First-principles data

formula	symmetry	system	functional	remark	theoretical band gap [eV]	measured
monoclinic Cl6 Nb1 Te2	No. 12	-	HSE06	-	1.43	-
hexagonal V1 Zn2	No. 191	-	PBE	-	0.00	-
Ti3W2SiC4	P63/mmc	no spin	PBE	-	0.00	-
cubic Ba2 Nb1 O6 Sm1	No. 225	-	GW (G0W0 from r²SCAN)	4f levels left out	4.92	-
monoclinic B1 F1 O1	No. 4	-	r²SCAN+D4	-	7.71	-
trigonal O6 Ru2 Sr1	No. 162	-	r²SCAN	-	1.07	band gap 0.4 eV (single crystal, 10 K, Ru L3 RIXS)
monoclinic Ca1 F6 Li2 Sr1	No. 11	-	r²SCAN	-	8.80	-
tetragonal Ba3 O6 W1	No. 87	-	HSE06	-	4.16	-
hexagonal Au1 Cu1 Sr1	No. 187	-	r²SCAN	-	0.00	-
orthorhombic Cs2 Se3 Sn1	No. 63	-	HSE06	-	1.33	-
TlBiP2S6	P21	-	r²SCAN	-	2.24	optical gap 1.81 eV (at 298 K, by diffuse reflectance)
orthorhombic O4 S3 Y4	No. 38	-	HSE06	-	3.09	-
orthorhombic O2 Sr1 Zn1	No. 62	-	DD-r²SCANH with spin-orbit coupling	-	5.02	O2 Sr1 Zn1 (Pnma): band gap 3.95 eV (nanostructure, optical absorption edge)
SrCaPb	P4/nmm	-	HSE06	-	0.93	-
NaAgS	Fddd	-	HSE06	-	3.07	-
orthorhombic Fe1 Mn1 Rb1 S3	No. 20	-	r²SCAN	-	0.68	-